Computed values

Formula; Symmetry; Case; Functional; Average volume per atom [Å³/atom]; expt.
rhombohedral ZnPtO3; R-3; -; r²SCAN; 10.8; -
trigonal SrCd2I6; P-3m1; -; HSE06+D3; 36.6; -
Gd2CrO4; Cmce; -; r2SCAN+U; 13.3; -
La2SbTe; R-3m; -; r²SCAN; 34.8; -
KCu4S3; P4/mmm; -; r2SCAN+rVV10; 16.9; -
rhombohedral NiTeF6; R-3; -; r2SCAN+U; 14.0; -
trigonal NaGdMnF6; P3; -; PBE; 12.6; -
Heusler Ni2MnSn; -; -; PBE; 13.9; volume = 13.85 Å³/atom (diffraction)
Al(OH)F2·H2O; Cm; -; r2SCAN+rVV10; 8.2; -
tetragonal NaRe2O6; P4/mmm; -; r²SCAN; 12.1; -
orthorhombic Ga2O3; Pnma; no spin; PBE; 10.2; Ga2O3 (C2/m): volume = 10.44 Å³/atom (273 K, diffraction)
tetragonal ThCo2Ge2; I4/mmm; no spin; r²SCAN; 16.4; -
Na5LiO3; C2/m; -; PBE; 14.1; -
trigonal Cs2LiAgF6; P-3m1; -; r²SCAN; 17.8; -
PaPtSi; P3m1; -; r²SCAN; 19.5; -
cubic DyRh4In3; Im-3m; -; r²SCAN; 17.1; -
cubic Li2NiSi; F-43m; -; PBE; 11.6; -
orthorhombic FePO4; C2221; -; r2SCAN+U; 15.5; FePO4 (P3121): volume = 13.62 Å³/atom (173 K, diffraction)
cubic Na2Te; Fm-3m; -; PBE; 32.9; volume = 32.60 Å³/atom (diffraction)
trigonal PtV2Br6; P-31m; -; r2SCAN+U+rVV10; 25.6; -
tetragonal MnF3; I4/m; -; r2SCAN+U; 13.8; MnF3 (C2/c): volume = 12.55 Å³/atom (diffraction)
Mn3Ga2Al; Cmmm; -; PBE; 13.3; -
rhombohedral LuSiSe3; R-3; -; r2SCAN+rVV10; 25.7; -
LaOI; P4/nmm; -; r²SCAN; 27.6; volume = 26.12 Å³/atom (diffraction)
orthorhombic GaIrO4; Cmmm; no spin; r²SCAN; 10.4; -
orthorhombic VCr2ReB4; Imm2; -; PBE; 9.0; -
tetragonal Ti2Fe2Sn; P4/mbm; -; r²SCAN; 15.6; -
orthorhombic RbLiHfO3; Cmcm; -; r2SCANh; 14.1; -
trigonal TiSi3O8; P3221; -; r²SCAN; 13.9; -
rhombohedral La2Pt9B6; R-3m; -; PBE; 15.2; -
tetragonal CuBr; P42/mnm; no spin; r²SCAN; 23.1; CuBr (F-43m): volume = 23.03 Å³/atom (diffraction)
Na3TiCl6; P21/c; -; PBE; 23.9; -